Simulation summary

Compound  Symmetry  System  experiment  Theory  Computed band gap [eV]
Zn2SeTe  R3m  -  ZnSe0.5Te0.5 (alloy, F-43m): band gap = 2.12 eV  DFT (r2SCAN)  0.95
Be2MgN2  P-3m1  -  -  DFT-PBE  4.21
AuBiS2  P-6m2  -  -  DFT-PBE  0.88
KLiO6Ta2  Amm2  -  -  HSE06@PBE  4.25
ordered Ge0.5Si0.5O2  P-421m  (001) in-plane biaxial strain of +1%  -  DFT-PBE  2.73
GaInPSb  P3m1  -  -  PBEsol+SOC  0.00
zinc telluride (ZnTe)  P63/mmc  -  ZnTe (phase not stated): band gap = 2.26 eV (300 K, direct; zincblende and wurtzite not distinguished)  MS2  0.00
Al3As4N2Sb3  P3m1  -  -  revPBE+D3(BJ)  0.00
MnPS3  C2/m  +0.75% uniaxial strain along [010]  unstrained MnPS3 (C2/m): optical gap = 2.94 eV (with localised transitions between d levels at lower energies, at 5 K)  PBE0  3.66
GeSb4SnTe8  R-3m  pressure: 3 GPa  -  rev-vdW-DF2  0.00
tungsten triselenide (WSe3)  P4/ncc  (001) in-plane biaxial strain of -1.5%  -  PBE+D3(BJ)  0.31
CaCNSb  R3m  -  -  HSEsol  0.75